Within MACE-MPA-0 (machine-learned potential), trigonal Cu4SSeTe2 in P3m1, trigonal (+1% biaxial strain in the (10-10) plane) is found to have an atomic volume of 22.5 A^3/atom.
Within DFT-LDA, orthorhombic Al3LiTi2 in Cmmm, orthorhombic is found to have an atomic volume of 15.1 A^3/atom.
Within r²SCAN, orthorhombic CuV in Cmmm, orthorhombic is found to have an atomic volume of 12.5 A^3/atom.
trigonal GaScYN3 in P3m1, trigonal (+1% uniaxial strain along [1-100]) was studied in PET-OMat-S (machine-learned potential), where its atomic volume equals 12.0 A^3/atom.
PbO in Fm-3m was studied in GGA-PBEsol, where its atomic volume equals 17.4 A^3/atom. In the lab, PbO (P4/nmm) shows a volume of 19.83 Å³/atom (295 K, diffraction).
monoclinic Bi4SeS3Te2 in Pm, monoclinic was studied in rVV10, where its atomic volume equals 30.3 A^3/atom.
Within GFN1-xTB (tight binding), monoclinic ordered GaAs0.8Sb0.2 in Cm, monoclinic is found to have an atomic volume of 25.0 A^3/atom.
monoclinic Au2ScYO6 in P2/m, monoclinic was studied in r²SCAN, where its atomic volume equals 13.7 A^3/atom.
Within r²SCAN, orthorhombic Pb2SnSiO8 in Cmmm, orthorhombic is found to have an atomic volume of 11.8 A^3/atom.
TiTa2C2 in Immm was studied in PET-OMAD-S (machine-learned potential), where its atomic volume equals 12.4 A^3/atom.
Within GGA-PBEsol, trigonal TlMgO6I in P312, trigonal is found to have an atomic volume of 12.2 A^3/atom.
Within rVV10, 1T-HfSe2 (+1.6% uniaxial strain along [1-100]) is found to have an atomic volume of 26.0 A^3/atom.
orthorhombic Rh5Nb in Cmmm, orthorhombic (+1.2% biaxial strain in the (001) plane) was studied in HISS, where its atomic volume equals 14.1 A^3/atom.
Within PET-OMAD-S (machine-learned potential), tetragonal Sb4GaNAs4 in I-4, tetragonal is found to have an atomic volume of 23.7 A^3/atom.
Within r²SCAN, hexagonal ordered CaSe0.5Te0.5 in P-6m2, hexagonal is found to have an atomic volume of 36.2 A^3/atom.
Within GGA-PBEsol, 6H-SiC (at 2.5 GPa) is found to have an atomic volume of 10.2 A^3/atom. Experimentally, SiC (6-layer polytype, P63mc) at ambient pressure has a volume of 10.36 Å³/atom (diffraction).
Within r²SCAN, rhombohedral Al4InP4Sb in R3m, rhombohedral is found to have an atomic volume of 23.2 A^3/atom.
Within PET-MAD-S 1.6 (machine-learned potential), tetragonal ordered Ga0.4Al0.6P in I-4m2, tetragonal is found to have an atomic volume of 20.4 A^3/atom.
orthorhombic PbCu2S2Se in Imm2, orthorhombic was studied in r²SCAN, where its atomic volume equals 22.1 A^3/atom.
Within rVV10, 1T-CrTe2 is found to have an atomic volume of 26.6 A^3/atom.
Within HSE, SnSi2Ge2 in Cm is found to have an atomic volume of 23.8 A^3/atom.
Within r2SCAN+SOC, SrIr2Ge2 in Fmmm is found to have an atomic volume of 19.0 A^3/atom.
post-perovskite MgGeO3 in Cmcm, orthorhombic (+1% biaxial strain in the (010) plane) was studied in rMS-RPBEl, where its atomic volume equals 9.6 A^3/atom. When unstrained MgGeO3 (C2/c) is measured, the volume is 10.88 Å³/atom (293 K, diffraction).
monoclinic HfLuGe4 in Pm, monoclinic was studied in HSE, where its atomic volume equals 18.9 A^3/atom.
Within r²SCAN, rhombohedral NaSbS2 in R3m, rhombohedral is found to have an atomic volume of 23.1 A^3/atom. Experimentally, NaSbS2 (P-1) has a volume of 23.95 Å³/atom (diffraction).
Within HISS, tetragonal MnNb2 in I4/mcm, tetragonal is found to have an atomic volume of 17.5 A^3/atom.
Within GGA-PBEsol, orthorhombic Al4S4TeSe in Imm2, orthorhombic is found to have an atomic volume of 24.4 A^3/atom.
Within r²SCAN, rhombohedral Al8Nb3Y in R3m, rhombohedral is found to have an atomic volume of 16.8 A^3/atom.
Within HSE06+D3(BJ), orthorhombic AgHSe in Aem2, orthorhombic (+1% biaxial strain in the (100) plane) (remark: doubtful: it relaxed to a cell whose proportions differ from the given one's by over 8%) is found to have an atomic volume of 19.8 A^3/atom.
Within HSE, orthorhombic IrCoBaAs2 in F222, orthorhombic is found to have an atomic volume of 20.1 A^3/atom.
Within r²SCAN, scheelite-type SrMoO4 in I41/a (-0.75% biaxial strain in the (001) plane) is found to have an atomic volume of 14.5 A^3/atom. As measured, unstrained SrMoO4 (I41/a) has a volume of 14.59 Å³/atom (diffraction).
Within GGA-PBEsol, bcc Mo (-0.5% uniaxial strain along [110]) is found to have an atomic volume of 15.3 A^3/atom. When unstrained Mo (Im-3m) is measured, the volume is 15.58 Å³/atom (diffraction).